According to DFT (r2SCAN), PbCuO2 (Imma, orthorhombic) has a calculated electronic band gap of 0.64 eV. At the DFT (r2SCAN) level, Li4PdPt4O12 (C2/c, monoclinic) shows a mean atomic volume of 11.2 Å³/atom. At the DFT (r2SCAN) level, NaAlTiO4 (P-6) shows a crystallographic density Dx of 3.92 g/cm³, an energy relative to the most stable decomposition products of 52 meV per atom and a cohesive energy per atom of 5.96 eV atom⁻¹. At the r2SCAN+U level, Fe3VO6 (R32, rhombohedral) shows a calculated Eg (direct) of 1.24 eV. At the DFT (r2SCAN) level, TaMoN (P4/nmm, tetragonal) shows a bulk modulus of 323 GPa. At the r2SCAN+rVV10 level, TlSbTe2 (P-3m1) shows a bulk modulus of 35 GPa. At the r2SCAN+U level, FeNbBr6 (C2, monoclinic) shows a crystallographic density Dx of 4.19 g/cm³ and an energy relative to the most stable decomposition products of 24 meV per atom. According to r2SCAN+rVV10, BaAuSb (P63/mmc, hexagonal) has a mean atomic volume of 30.6 Å³/atom. Experiment gives it a volume of 30.23 Å³/atom (diffraction). According to r2SCAN+U, Li2NiMnTi2O8 (C2/m, monoclinic) has a mean atomic volume of 10.2 Å³/atom. According to DFT (PBE), LaScAs2 (R-3m, rhombohedral) has a mean atomic volume of 24.9 Å³/atom. At the r2SCANh level, RbFe2Cl6 (P-6m2, hexagonal) shows an electronic band gap (r2SCANh hybrid meta-GGA) of 1.19 eV and an offset of the lowest direct bandgap above the fundamental bandgap with the r2SCANh hybrid functional of 0.06 eV. According to DFT (r2SCAN), W2N3 (P63/mmc) (no spin) has a crystallographic density Dx of 12.17 g/cm³, a cohesive energy per atom of 6.25 eV atom⁻¹ and a Fermi-level density of states of 0.347 per eV per atom. At the DFT (r2SCAN) level, SrBeNBr (Cmce, orthorhombic) shows a formation energy per atom of -1.67 eV atom⁻¹. At the DFT (PBE) level, Cs2Te (P4/nmm, tetragonal) shows a calculated electronic band gap of 1.68 eV. Experiment gives Cs2Te (Pnma) a band gap of 3.3 eV. At the DFT (r2SCAN) level, Ba4Nb2O9 (Cm, monoclinic) shows a crystallographic density Dx of 5.61 g/cm³ and a cohesive energy per atom of 6.24 eV atom⁻¹. According to DFT (r2SCAN), RbNa2LiBe2F8 (P-3m1, trigonal) has a mean atomic volume of 11.6 Å³/atom.